| compound | space group | case | lab value | functional | volume [Å³ per atom] |
|---|---|---|---|---|---|
| Al5NAs2Sb2 | Cm, #8 | - | - | PBEsol | 22.8 |
| ZrTaCoSi2 | I-4m2, #119 | - | - | r2SCAN | 15.9 |
| C22F14 | C2/m, #12 | pressure: 4 GPa | C22F14 (C2/m) at ambient pressure: volume 12.50 Å³/atom (diffraction) | PET-OMAD-S+D3(BJ) (machine-learned potential) | 10.4 |
| Ba2HfGeO6 | P4/mmm, #123 | -1% uniaxial deformation along [100] | - | PET-OMat-S (machine-learned potential) | 13.7 |
| MgCdGe2As4 | C2 | I-4 order | - | PBEsol | 24.7 |
| IrCu4Ag | P3m1, #156 | +1% uniaxial deformation along [11-20] | - | HSE06 | 13.5 |
| Be3ZnTe3S | R3m | - | - | HSE06 | 21.7 |
| B2NSb | R3m | - | - | HSE06 | 11.9 |
| YIrInGa4 | P4/mmm, #123 | - | - | SevenNet-l3i5 (machine-learned potential) | 19.4 |
| Sn2S2TeSe | Pmc2_1, #26 | - | - | rev-vdW-DF2 | 26.4 |
| C6HF5O | Cc | -2% uniaxial strain along [100] | unstrained C6HF5O (Cc): volume 12.02 Å³/atom (292 K, diffraction) | rVV10 | 11.0 |
| CdCN2 | R-3m, #166 | -0.8% equibiaxial strain in (0001) | unstrained CdCN2 (R-3m): volume 13.10 Å³/atom (diffraction) | PET-OMat-S (machine-learned potential) | 13.6 |